Calculated properties

Q: What does r2SCAN meta-GGA give for ScInAl2N4 [P2/m]?
A: The volume is 10.1 Å³ per atom.

Q: What does CAM-B3LYP give for LuInC₃N₆ [No. 161]?
A: The shear modulus (Hill average) is 30.46 GPa, the Young's modulus (Hill average) is 81.71 GPa, the highest zone-centre vibration of the computed cell is 2318 cm⁻¹, the energy of mixing from Lu2C3N6 and In2C3N6 in the R-3c structure is 8.250 meV/atom, the Poisson's ratio (Hill average) is 0.341 and the longitudinal speed of sound in a polycrystal is 5.499 km/s.

Task: estimate the OFR2 result for BaSrCa4La2Ni2 [I4/mmm].
Answer: volume 35.6 Å³ per atom

Task: estimate the PET-MAD-S 1.6+D3(BJ) (machine-learned potential) result for AsSeCl [No. 12] (at 3 GPa).
Answer: volume 22.3 Å³ per atom

Q: What does ωB97X give for β-HgS [F-43m]?
A: The calculated band gap is 4.47 eV.
When HgS (F-43m) is measured, the optical gap is 0.54 eV (film, absorption edge from transmission and reflection).

Q: What does SevenNet-l3i5 (machine-learned potential) give for Re3SnGe2 [P6/mmm]?
A: The volume is 18.5 Å³ per atom.

Q: What does r2SCAN+D3(BJ) give for carbon disulphide [No. 167] (at 4 GPa) (remark: without LO-TO splitting)?
A: The highest zone-center phonon frequency is 1600 cm⁻¹.
Experiment gives CS2 (Cmce) at ambient pressure a highest zone-centre phonon of 1530 cm⁻¹ (ATR infrared).

Task: estimate the DFT-LDA result for HfGe [No. 225].
Answer: density of states within about 0.4 eV of the Fermi level 0.270 states/eV per atom

Q: What does RPA@r2SCAN give for TiTaAl₂ [No. 65]?
A: The formation energy is -0.33 eV per atom.

Task: estimate the DFT-LDA result for Ag₃Al [No. 139].
Answer: density of states within about 0.2 eV of the Fermi level 0.309 states/eV per atom and mean Fermi velocity 10.98 10⁵ m/s

Q: What does DD-RSH-CAM give for strontium dibromide [No. 62]?
A: The calculated band gap is 7.31 eV.

Task: estimate the DFT (PBEsol) result for Li₂CaSnTe₂Se₂ [No. 42].
Answer: lowest optical phonon at the zone centre (negative if imaginary) 54.78 cm⁻¹

Q: What does HSE06 hybrid DFT give for FePtNi₂N [No. 123] (remark: not the ground state; doubtful)?
A: The volume is 11.5 Å³ per atom.

Task: estimate the DFT (PBEsol) result for Y4In3GaSe2 [Pm].
Answer: bulk modulus 70 GPa

Q: What does r2SCAN meta-GGA give for fluorite-type PtSn₂ [No. 225] (ε_biax = +2% in the (111) plane, all other strains zero)?
A: The density of states within about 0.2 eV of the Fermi level is 0.335 states/eV per atom, the mean Fermi velocity is 9.223 10⁵ m/s, the energy relative to the unstrained cell is 12.29 meV/atom and the mean in-plane stress, positive in tension is 4.222 GPa.

Q: What does r2SCAN+D3(BJ) give for Al₂PTaO₈ [No. 65]?
A: The calculated band gap is 1.97 eV.

Q: What does PET-OMat-S (machine-learned potential) give for HfTi₂Ru₃Al₆ [No. 44] (remark: without LO-TO splitting)?
A: The highest zone-center phonon frequency is 391 cm⁻¹.

Q: What does DFT (PBEsol) give for NaScBi2O6 [R3] (remark: doubtful)?
A: The mean electronic relative permittivity is 6.864 and the long-wavelength refractive index (mean over directions) is 2.620.

Q: What does r2SCAN+SOC give for Cu2HgSnTe4 [I-42m]?
A: The volume is 30.2 Å³ per atom.

Task: estimate the HSE06 hybrid DFT result for Ba₂TaSnO₆ [No. 123] (uniaxial [110] strain of +1.5%, laterally clamped).
Answer: calculated band gap 0.00 eV

Task: estimate the SOGGA result for La₂YCu₃O₆ [No. 12] (remark: doubtful).
Answer: mean electron effective mass 0.75 electron masses

Task: estimate the PET-OMat-S+D3(BJ) (machine-learned potential) result for InAl₆Sb₇ [No. 160].
Answer: shear modulus (Hill average) 26.04 GPa, Young's modulus (Hill average) 66.94 GPa, elastic constant C11 91.40 GPa, elastic constant C12 35.01 GPa, elastic constant C13 28.83 GPa and elastic constant C33 99.89 GPa

Task: estimate the HSE06 hybrid DFT result for Mg2CdO3 [P-3m1] (at 6 GPa).
Answer: calculated band gap 3.84 eV

Q: What does r2SCAN meta-GGA give for MgSi₂ [No. 166] (remark: without LO-TO splitting)?
A: The highest zone-center phonon frequency is 451 cm⁻¹.